DFT results

RuMn2V3 (P4/mmm, No. 123) (spin-unpolarized) was studied in r²SCAN, where its bulk modulus equals 266 GPa.
Within r²SCAN, against HSE06's band edges, a N-on-O substitution (NO) in AlBaBO4 (Cm, No. 8) is found to have a defect's donor level, below the conduction-band bottom of 4.71 eV, a depth of N's deepest level of 2.61 eV and a defect's acceptor level, above the valence-band top of 2.61 eV.
Within band alignment in G0W0 (on r²SCAN's bands), LuOI (100) (P4/nmm, No. 129) is found to have an ionisation energy by G0W0 of 6.90 eV and an electron affinity by G0W0 of 1.78 eV.
La2Ni4GaSi3 (P4mm) was studied in r²SCAN, where its mean energy of a set of vacancies equals 1.36 eV.
Within r²SCANh, Sn8Mg16Ge8P31N (P1, No. 1) is found to have a volume of 22.9 Å³ per atom.
Within HSE, Y2O2Te (I4/mmm, No. 139) is found to have a calculated least direct gap of 3.06 eV.
GaCu2BSe4 (I-4, No. 82) was studied in DD-RSH-CAM with spin-orbit coupling, where its calculated band gap equals 2.50 eV.
Zn on Ge's site in MgGeAs2 (I-42d) was studied in the study of a defect (r²SCAN, against HSE06's band edges, with one trapped carrier's self-interaction removed), where its defect's formation energy in mid-gap, under the growth that favours it equals 1.27 eV.
ZrOTe (001) (P4/nmm, No. 129) was studied in band alignment in G0W0 (on r²SCAN's bands), where its ionisation energy by G0W0 at the most stable face equals 6.12 eV and its electron affinity by G0W0 equals 4.61 eV.
Within r²SCAN+rVV10, ordered PtSe0.5S0.5 (P-4m2, No. 115) is found to have a shear modulus of 28 GPa and a Young's modulus of 78 GPa.
Within r²SCAN, Bi8Al7CrB16O48 (P1, No. 1) (remark: the magnetic order is undecided) is found to have a largest atomic moment of 2.29 μB, a magnetisation of 0.03 T and a lead of parallel spins over the best other order of 0.0 meV per magnetic atom.
The (111) surface of HfSnO4 (P2/c) (against: InP) was studied in band alignment (HSE06, as a correction to r²SCAN) (remark: about 0.3 eV more on a face of like energy), where its barrier for electrons from InP by HSE06 equals 0.83 eV and its limiting barrier from InP by HSE06 at the most stable face equals 0.83 eV.
Mn3Li2I8 (R-3m, No. 166) was studied in r²SCAN+rVV10, where its largest atomic moment equals 4.55 μB, its magnetisation equals 0.00 T and its lead of parallel spins over the best other order equals -3.9 meV per magnetic atom.
Within HSEsol, AlInMnSe4 (I-4, No. 82) is found to have a formation energy of -0.90 eV per atom.
Within HSEsol, Bi2BaO4 (C2/m, No. 12) is found to have a magnetic moment of 0.00 μB per atom.
Within r²SCAN, ordered Ta1.5Nb0.5S3 (P6322, No. 182) is found to have a volume of 18.4 Å³ per atom.
Within r²SCAN, the (31-1) surface of Mg2RhSi2 (C2/m) is found to have a work function of 4.12 eV.
Within r²SCAN+U, CdNi2TeO6 (R3) is found to have a density of 6.66 g/cm³ and an energy above competing phases of 8 meV/atom.
Within r²SCAN+rVV10, Bi5MgLa3 (11-20) (P63/mcm, No. 193) is found to have a work function of 3.75 eV.
Within r²SCAN, CaRaO2 (Pnma, No. 62) is found to have a density of 6.65 g/cm³, an energy above competing phases of 53 meV/atom and a cohesive energy of 5.13 eV/atom.
Within r²SCAN, against HSE06's band edges, Cu on Si's site in Mg2GeSiN4 (Pmn21) is found to have a defect's acceptor level, above the valence-band top of 1.65 eV and a defect's deepest level, from the nearer band edge of 1.65 eV.
Zn8Cu16Ge8OS31 (11-1) (Cm, No. 8) was studied in r²SCAN, where its surface energy equals 0.56 J/m².
Within r²SCAN, t-Fe3B (101) (I-4, No. 82) is found to have a surface energy of 2.61 J/m².
Within a hybrid's calculation of manganese's light (HSE06 ΔSCF on r²SCAN+U's structure, scaled to measurement), rosiaite-type CaSb2O6 is found to have an energy of Mn²⁺'s emission of 2.513 eV.
Within r²SCAN, CuAsSe (Pnma, No. 62) is found to have a shear modulus of 27 GPa and a Young's modulus of 71 GPa.
Within r²SCANh, Y4C7 (P21/c, No. 14) is found to have a formation energy of -0.45 eV per atom.
Within r²SCAN, NbPr2SbO8 (I-4m2, No. 119) (remark: 4f moments left out) is found to have a magnetic moment of 0.00 μB per atom.
GaAgTeSe (101) (I212121, No. 24) was studied in r²SCAN+rVV10, where its surface energy equals 0.46 J/m².
Within r²SCAN, harmonic, Cd4HoCa (P6/mmm, No. 191) is found to have a lowest optical phonon at Γ (negative if imaginary) by r2SCAN of 61 cm⁻¹, a highest phonon at Γ without the LO shift by r2SCAN of 172 cm⁻¹, a lowest phonon among the waves that double the cell (negative if imaginary) by r2SCAN of 29 cm⁻¹, a most imaginary phonon (negative, or 0 if there is none) by r2SCAN of 0 cm⁻¹, a top of the phonon spectrum by r2SCAN of 175 cm⁻¹ and a mean phonon frequency by r2SCAN of 100 cm⁻¹.
Within RPBE, Sc6MgS8 (100) (Fm-3m, No. 225) is found to have an adsorption energy of O by RPBE of -0.51 eV, an adsorption energy of CO by RPBE of -0.44 eV and an adsorption energy of O less that of CO by RPBE of -0.07 eV.
Within band alignment in G0W0 (on r²SCAN's bands), ZrLaKO4 (001) (P4/nmm, No. 129) is found to have an ionisation energy by G0W0 at the most stable face of 5.39 eV and an electron affinity by G0W0 of -0.71 eV.
Within r²SCAN, β-AgMgSb (001) is found to have a work function of 3.75 eV.